Simulation summary

| Formula | Symmetry | System | Theory | Remark | Result | expt. |
|---|---|---|---|---|---|---|
| Heusler Ni2MnIn | - | - | PBE | - | density of states within about 0.4 eV of the Fermi level 0.694 states/eV per atom; spin polarisation near the Fermi level -29.33 %; largest spin moment on one atom 3.582 μB | ordered moment = 3.7 μB (for Mn, 15 K, XMCD) |
| Hg4TeSe2S | #111 | - | Stillinger-Weber (force field) | - | bulk modulus 52 GPa | - |
| Ge3Si3N8 | #6 | biaxial ε∥ = -0.8%, (010) plane | LDA | - | mean electron mass 0.47 electron masses | - |
| Sn5SiGe6 | #156 | biaxial ε∥ = -2%, (11-20) plane | GFN1-xTB (tight binding) | - | volume 27.1 Å³ per atom | - |
| cubic perovskite BaMoO3 | - | under 15 GPa | r²SCAN | without LO-TO splitting | top optical phonon 638 cm⁻¹ | - |
| Sr3HfZr2O9 | Cmmm | - | SevenNet-0 (machine-learned potential) | - | energy of formation -3.28 eV per atom | - |
| GeSiO4 | #65 | - | PBEsol | - | longest distance from O to its first shell of neighbours 1.927 Å | - |
| NbTiO4 | #7 | - | PBEsol | - | density 5.756 g/cm³; mean distance to the nearest neighbour 1.987 Å; lattice constant a 4.801 Å; lattice constant b 5.050 Å; lattice constant c 4.874 Å; β of the conventional cell 90.88 ° | - |
| CdZnSnO4 | Pmc21 | - | PBE | - | calculated band gap 0.84 eV | - |
| LuAgSe2 | #19 | - | HSE06@PBE | - | calculated band gap 2.20 eV | - |
| Ba3TaTi2O9 | #123 | - | PBE | - | energy of formation -3.05 eV per atom | - |
| face-centered cubic Ti | - | - | PBE | - | bulk modulus 108 GPa | Ti (P63/mmc): bulk modulus = 107.7 GPa (293 K) |
| Zr2CN | R-3m | -0.75% uniaxial strain along [11-20] | PBEsol | - | lattice constant a 3.262 Å; lattice constant c 16.02 Å; density 7.066 g/cm³; mean distance to the nearest neighbour 2.300 Å; shortest distance from Zr to its first shell of neighbours 2.297 Å; longest distance from Zr to its first shell of neighbours 2.317 Å | - |
| ZrTi2O6 | #21 | - | PBEsol | - | energy of formation -3.09 eV per atom | - |
| Pb2ZrSnO6 | #99 | - | GLLB-SC | - | hole mass (harmonic mean over directions) 0.760 m_e | - |
| ZrSn3S8 | - | ultrathin sheet, in-plane strain: -2.4%, biaxial | rSCAN | - | ionization potential 6.86 eV | - |